Simulation summary

Crystal  Space group  System  experiment  Method  Remark  Calculated bandgap energy [eV]
monoclinic AlBaBO4  Cm, monoclinic  -  -  HSE06  -  6.06
orthorhombic Nb2C  Pbcn, orthorhombic  -  NbC0.5 (alloy, orthorhombic): band gap 0 eV (a metal, no gap)  r2SCAN  -  0.00
rhombohedral In3ScS6  R3, rhombohedral  -  -  HSE06  -  2.37
chalcopyrite NaPN2  -  -  -  r2SCAN  -  5.28
wolframite-type NbScO4  P2/c, monoclinic  start: r²SCAN  band gap 4.8 eV (monoclinic wolframite-type, powder, UV-vis diffuse reflectance)  GW (G₀W₀@r2SCAN)  -  5.48
tetragonal ZnOsSc2  P4/mmm, tetragonal  -  -  r2SCAN  -  0.00
Mg2GaSbN4  Pmn21  -  -  HSE06  -  2.70
Zn2Si2As3P  C2  -  -  TASK  -  1.88
monoclinic Cs2GeSe3  C2/m, monoclinic  -  -  DD-RSH-CAM with spin-orbit coupling  -  3.72
monoclinic Mo4O24P5  Cc, monoclinic  -  -  HSE06  -  0.98
monoclinic HgCu2GeTe3Se  Cm, monoclinic  -  -  HSE06  -  0.29
tetragonal Cs3P7  P4_1, tetragonal  -  -  an optimally tuned hybrid with spin-orbit coupling  -  3.88
pyrite-type GeN2  -  -  -  HSE06  -  3.86
calcite CaCO3  -  -  -  r2SCAN+rVV10  -  5.79
Sc4AsS3  I4/mmm  -  -  r2SCAN  -  0.00
Li2SrSnO4  I-42m  -  -  G0W0 with spin-orbit coupling  -  5.39
IrSbS  Pca21  -  -  HSE06  -  1.71
tetragonal Cu2AgSbTe4  I-42m, tetragonal  -  -  HSE06  -  0.31
α-BaTiP2O8  -  -  BaTiP2O8 (phase not stated): band gap 3.8 eV (298 K)  r2SCAN+U  -  3.27
orthorhombic Y2Sr2O5  Pbam, orthorhombic  -  -  DD-RSH-CAM with spin-orbit coupling  -  5.95
tetragonal HgMgS2  P-4m2, tetragonal  -  -  HSE06  -  2.09
triclinic Al2CaSrSi2N6  P1, triclinic  -  -  DD-r2SCANH with spin-orbit coupling  -  5.46
orthorhombic RhOs2CeB2  Cmmm, orthorhombic  -  -  r2SCAN  -  0.00
orthorhombic GaSm3O6  Cmc2_1, orthorhombic  -  -  r2SCAN+rVV10  4f levels left out  4.26
tetragonal FeRb2F4  I4/mmm, tetragonal  -  -  HSE06  -  3.52
monoclinic Ca2SrSi2As4  C2/c, monoclinic  -  -  HSE06  -  1.50
VO(PO4)  P4/n  -  -  GW (G₀W₀@r2SCAN)  -  4.02
Ti2Er2O7 pyrochlore  -  -  -  HSE06  4f levels left out  4.48
tetragonal BeGeAs2  I-42d, tetragonal  -  -  an optimally tuned hybrid with spin-orbit coupling  -  1.24
chalcopyrite GaCuS2  I-42d, tetragonal  -  band gap 2.44 eV (chalcopyrite)  DD-RSH-CAM with spin-orbit coupling  -  2.76
monoclinic SmO2H2Br  P2_1/m, monoclinic  -  -  HSE06+D3  4f levels left out  5.37
Mg2CdZnS4  Pmn21  -  -  HSE06  -  3.54